Simulation summary

With r2SCAN, we obtain for CsTi2Te3 (space group Cmcm) a V/N of 37.9 Å³ per atom.
Calculations on Be3BN3 (space group P63) with r2SCAN yield a formation enthalpy of -1.05 eV atom⁻¹.
Calculations on RaBiO2I (space group Cmcm) with r2SCAN+rVV10 yield a net magnetic moment μ of 0.00 μB per atom.
Calculations on α-uranium trioxide (space group P3̄m1, no. 164) with r2SCAN+rVV10 yield a shear modulus of 55.5 GPa.
Calculations on orthorhombic K₂Pd₃S₄ (space group Fmmm, no. 69) with r2SCAN+rVV10 yield a net magnetic moment μ of 0.00 μB per atom.
With PBE, we obtain for orthorhombic BeCs₂S₄Si (space group Imm2, no. 44) a net magnetic moment μ of 0.00 μB per atom.
Calculations on hexagonal CuBr (copper(I) bromide) (space group P6₃/mmc, no. 194) with r2SCAN yield a compression modulus of 36 GPa. As measured, CuBr (F-43m) has a bulk modulus of 36.6 GPa (powder, high-pressure neutron diffraction).
Calculations on orthorhombic AlNi₂Sc₂Si (space group Pmc2₁, no. 26) with r2SCAN yield a volumetric mass density of 4.75 g cm⁻³, an energy above the lowest-energy combination of other phases of 24 meV per atom, a cohesive energy of 5.02 eV atom⁻¹ and a DOS(E_F) of 0.54 per eV per atom.
Calculations on trigonal CdIrMnO₆ (space group P3̄1c, no. 163) with r2SCAN yield a net magnetic moment μ of 0.00 μB per atom.
With r2SCAN, we obtain for tetragonal As₂CuDy (space group P4/nmm, no. 129) a volumetric mass density of 8.42 g cm⁻³, an energy above the lowest-energy combination of other phases of -30 meV per atom and a DOS(E_F) of 0.19 per eV per atom.
Calculations on orthorhombic BeNNa (space group Pnma, no. 62) with r2SCAN yield a V/N of 11.4 Å³ per atom.
With HSE06, we obtain for trigonal Br₆Cs₂Th (space group P3̄m1, no. 164) a calculated smallest direct gap of 5.26 eV.
Calculations on rhombohedral HgSe (mercury selenide) (space group R3̄c, no. 167) with r2SCAN+rVV10 yield a formation enthalpy of -0.10 eV atom⁻¹. As measured, HgSe (sphalerite, F-43m) has a formation enthalpy of -58.6 kJ/mol.
Calculations on alpha-BaZn2As2 (space group Pnma) with DD-RSH-CAM with spin-orbit coupling yield a calculated E_g^dir − E_g (DD-RSH-CAM) of 0.00 eV.
With evGW0 from r2SCAN, we obtain for anti-Ruddlesden–Popper Ba4As2O (space group I4/mmm) an evGW0 direct band gap of 1.72 eV.
With r2SCAN, we obtain for tetragonal F₄Li₂Pd (space group I4/mmm, no. 139) a volumetric mass density of 4.21 g cm⁻³, an energy above the lowest-energy combination of other phases of 83 meV per atom and a cohesive energy of 3.87 eV atom⁻¹.